Simulation summary

When CsKLi2ZrTe4 in P2 is calculated with PET-OMAD-S (machine-learned potential), the V/N is 35.2 Å³/atom.
Experiment gives PtGe (Pnma) a volume of 16.08 Å³/atom (diffraction). When orthorhombic PtGe is calculated with r²SCAN, the V/N is 16.4 Å³/atom.
When SiC (F-43m) is measured, the volume is 10.35 Å³/atom (diffraction). We ran optB86b-vdW on β-SiC and found that its V/N is 10.5 Å³/atom.
When Pt$_2$B in P4/mmm, no. 123 is calculated with GGA-PBEsol, the V/N is 12.8 Å³/atom.